DFT results

LAK run on In5ScB2N8 (P3m1, trigonal) finished: mean electron mass = 0.12 electron masses
DFT (r2SCAN) run on chalcopyrite copper gallium disulfide, -1% axial strain in the [110] direction finished: volume = 18.5 Å³ per atom [experiment: unstrained CuGaS2 (I-42d): volume = 18.72 Å³/atom (diffraction)]
DFT (r2SCAN) run on Ni5Pt3 (I-4m2, tetragonal), cell parameters taken from Pt3Pd5 finished: mean distance to the nearest neighbour = 2.734 Å, mean distance from the Ni site to its 12 nearest neighbours = 2.768 Å
LAK run on Mo3NbSe7Te (P3m1, trigonal) (remark: doubtful: it includes the strain energy of another functional's geometry) finished: energy of formation = -0.64 eV per atom
r²SCAN+D3(BJ) run on V2TaS3Se3 (Cm, monoclinic) finished: net moment = 0.32 μB per atom
optPBE-vdW run on Al3RuHf2 (P6_3/mmc, hexagonal) finished: energy of formation = -0.58 eV per atom
hybrid DFT (HSE06) run on K3AlF6 (Fm-3m), +2% biaxial strain in the (001) plane, other dimensions held finished: theoretical band gap = 8.31 eV
LDA+U run on CrLi2RbO4 (I-42m, tetragonal), collinear AFM, moments changing sign from one (110) plane to the next finished: largest spin moment on one atom = 1.015 μB
DFT (r2SCAN) run on GaB3N2P2, isolated sheet, uniaxial strain εyy = -1%, y in-plane and ⊥ shortest lattice vector finished: energy relative to the unstrained cell = 1.392 meV/atom, uniaxial stress, positive in tension = -2.110 N/m
DFT (r2SCAN) run on Al4Ni2CoIr (I4mm, tetragonal) finished: volume = 12.2 Å³ per atom
TM run on Mg2GaAl2 (P2/m) finished: density of states within about 0.2 eV of the Fermi level = 0.373 states/eV per atom
mBJ run on Al5P2As3 (I-4m2), at 1 GPa finished: median energy of the optical transitions = 5.246 eV
WC run on NaCl-type lutetium bismuthide, -1% axial strain in the [001] direction finished: theoretical band gap = 0.00 eV [experiment: unstrained LuBi (Fm-3m): band gap = 0 eV (metallic, no gap)]
vdW-DF-cx run on Ru2BC (P-6m2) (remark: doubtful: it includes the strain energy of another functional's geometry) finished: energy of formation = 0.06 eV per atom
DFT (PBEsol) run on GaInAs2 (R-3m, rhombohedral) finished: volume = 20.6 Å³ per atom
DFT (PBEsol) run on Pd7Pt (Cmmm, orthorhombic) finished: volume = 14.6 Å³ per atom
SOGGA run on Pb2LaTaO6 (R-3) finished: lowest optical phonon at the zone centre (negative if imaginary) = 58.31 cm⁻¹
PET-OMat-S (machine-learned potential) run on Zn5NiSc6 (Immm, orthorhombic) finished: bulk modulus = 78 GPa
GW (G₀W₀@r²SCAN) run on TiP2O6F2 (P-3m1, trigonal) finished: theoretical smallest direct gap = 4.989 eV
DFT (r2SCAN) run on AmBr2 (americium dibromide) (P2_1/c, monoclinic) finished: theoretical band gap = 1.08 eV
r²SCAN+D3(BJ) run on CTe2 (carbon ditelluride) (Pbcn, orthorhombic) (remark: doubtful) finished: hole mass (harmonic mean over directions) = 0.394 m_e
vdW-DF-cx run on Li2CdSiTe4 (I-42m, tetragonal) finished: shear modulus (Hill average) = 9.39 GPa, Young's modulus (Hill average) = 25.41 GPa, elastic constant C11 = 41.02 GPa, elastic constant C12 = 30.18 GPa, elastic constant C13 = 21.89 GPa
DFT (PBEsol) run on Zr2SSeTe2 (Pmm2) finished: energy of formation = -0.98 eV per atom
LDA (VWN) run on HgCd4O5 (I4/m, tetragonal) finished: theoretical band gap = 0.00 eV
rMS-RPBEl run on Al2Rh (Fm-3m, cubic) finished: energy of formation = -0.68 eV per atom
MS-B86bl run on CoUAs2 (P4/nmm, tetragonal) finished: density of states within about 0.2 eV of the Fermi level = 1.872 states/eV per atom, spin polarisation near the Fermi level = 39.10 %, largest spin moment on one atom = 1.162 μB
r²SCAN+D3(BJ)-ATM run on C11H24Cl6Tl2Te2 (P-1) finished: mean electron mass = 1.91 electron masses
DFT (r2SCAN) run on NbTaN2 (Imm2, orthorhombic), +0.8% isotropic strain within the (001) plane finished: density of states within about 0.2 eV of the Fermi level = 0.039 states/eV per atom, energy relative to the unstrained cell = 3.177 meV/atom, mean in-plane stress, positive in tension = 6.096 GPa
DFT (PBEsol) run on InPdCoSb (Pmn2_1, orthorhombic) finished: volume = 17.6 Å³ per atom
PET-OMat-S (machine-learned potential) run on Y2SnC (P63/mmc) finished: volume = 22.6 Å³ per atom
DFT (r2SCAN) run on ZnSnPb5Se7 (R3m, rhombohedral), pressure: 3 GPa finished: lattice constant a = 4.193 Å, lattice constant c = 72.23 Å, density = 8.032 g/cm³, mean distance to the nearest neighbour = 2.947 Å, shortest distance from Se to its first shell of neighbours = 2.738 Å, longest distance from Se to its first shell of neighbours = 3.049 Å
DFT (r2SCAN) run on PdFr2F5 (P4/mmm, tetragonal), -0.5% isotropic strain within the (001) plane finished: density of states within about 0.2 eV of the Fermi level = 0.074 states/eV per atom, energy relative to the unstrained cell = 0.337 meV/atom, mean in-plane stress, positive in tension = -0.182 GPa